Calculated properties

r2SCAN+SOC predicts that Rb5HBr3F (Cm) has a volume per atom of 35 Å³/atom. rev-vdW-DF2 gives Sb<sub>2</sub>S<sub>2</sub>Te (R-3m, No. 166) (under biaxial strain of +1.5% in the (0001) plane, other dimensions fixed) an E<sub>strain</sub> of 3.507 meV atom⁻¹ and a ⟨σ<sub>∥</sub>⟩ (tension positive) of 1.557 GPa. PBEsol0 gives InMnGaF6 (P312) a bulk modulus B of 38 GPa. SevenNet-0 (machine-learned potential) predicts that CoAlSi (P2<sub>1</sub>/m, No. 11) has a bulk modulus B of 114 GPa. PET-MAD-S 1.6 (machine-learned potential) gives Al<sub>4</sub>NP<sub>2</sub>As (Pmm2, No. 25) a bulk modulus B of 94 GPa. r2SCAN predicts that TlAgTe (P-6m2) has a volume per atom of 31 Å³/atom. In the lab, TlAgTe (Pnma) shows a volume of 27.44 Å³/atom (diffraction). BLYP gives CsCl-type YAg a density of electronic states g(E) within roughly 0.2 eV on either side of the Fermi level of 0.683 states/eV per atom, a mean carrier speed at the Fermi energy of 5.261 10⁵ m/s, an intraband plasma frequency ω<sub>p</sub> (isotropic average) of 4.631 eV and a ⟨ρλ⟩ (orientational average) of 13.33 10⁻¹⁶ Ω m². LDA predicts that HfTa2S4Se2 (P-3m1) has a density of electronic states g(E) within roughly 0.2 eV on either side of the Fermi level of 0.483 states/eV per atom.